Crystal & Symmetry & Theory & Remark & Cell volume per atom [Å³ per atom] & lab value \\
\hline
ScGaAlInO6 & R3 & r2SCAN & - & 10.6 & - \\
Pt3Ni2Y & No. 65 & PET-OMat-S (machine-learned potential) & - & 16.4 & - \\
Hf3Se5S & No. 157 & PET-OMat-S+D3(BJ) (machine-learned potential) & - & 23.9 & - \\
Ga2TlNaTe4 & No. 97 & r2SCAN & - & 30.2 & - \\
Cu3Ni & Pm-3m & MEAM (force field) & - & 11.6 & - \\
D022 Ga3Ta & - & PBE & - & 16.1 & volume 16.05 Å³/atom (diffraction) \\
lithium hydride & No. 225 & PET-MAD-S 1.6+D3(BJ) (machine-learned potential) & - & 7.6 & volume 8.16 Å³/atom (diffraction) \\
greenockite (cadmium(II) sulfide) & - & PBE & - & 26.0 & volume 25.12 Å³/atom (diffraction) \\
AuIrMn2 & No. 123 & PBEsol & not the ground state & 14.3 & - \\
orthorhombic Cu2GeSe3 & Imm2 & PBEsol & - & 21.3 & Cu2GeSe3 (Cc): volume 21.48 Å³/atom (293 K, diffraction) \\
V2NbTe6 & C2/m & MACE-MPA-0 (machine-learned potential) & - & 26.8 & - \\
AgTe2Se & No. 139 & PBE & - & 26.2 & - \\
Au5Sr & No. 191 & PET-OMAD-S (machine-learned potential) & - & 20.6 & volume 21.10 Å³/atom (diffraction) \\
GeCr2SiTe6 & No. 146 & MACE-MPA-0+D3(BJ) (machine-learned potential) & - & 26.8 & - \\
Sn2Ni3S2 & No. 166 & AM05 & - & 15.8 & volume 16.25 Å³/atom (diffraction) \\
Pd6SiGe2 & No. 174 & PBEsol & - & 14.5 & - \\
delafossite CoPdO2 & - & CHGNet 0.3.0 (machine-learned potential) & - & 10.8 & - \\
ZrO2 & Pca21 & r2SCAN+rVV10 & - & 11.3 & volume 11.28 Å³/atom (diffraction) \\
Mg2CdZnS4 & Pm & LDA & - & 22.0 & - \\
Zn3CdO4 & No. 38 & PBEsol & - & 13.5 & - \\
Al3In3As2Sb4 & No. 8 & PBE & - & 30.9 & - \\
β′-ZnAu & - & PBE & - & 16.2 & volume 16.23 Å³/atom (diffraction) \\
Nb4LiNa3O12 & No. 146 & SevenNet-l3i5 (machine-learned potential) & - & 12.3 & - \\
titanium sesquioxide & No. 167 & PET-OMat-S (machine-learned potential) & - & 10.6 & volume 10.53 Å³/atom (diffraction) \\
Ga2In2Sb3P & No. 160 & PBE & - & 30.9 & - \\
WSnO5 & No. 6 & r2SCAN & - & 12.8 & - \\
CdPSe3 & No. 148 & r2SCAN+D3(BJ) & - & 24.7 & - \\
SrSbBi & P4/nmm & r2SCAN & - & 36.4 & - \\
3R-niobium disulphide & - & optB88-vdW & - & 19.6 & - \\
GaIn4Sb3As2 & No. 8 & LDA & - & 30.0 & - \\
diamond-cubic germanium & No. 227 & revPBE & - & 24.4 & volume 22.64 Å³/atom (298 K, diffraction) \\
BiSb3Se2Te4 & No. 8 & PBE+D3(BJ) & - & 30.2 & - \\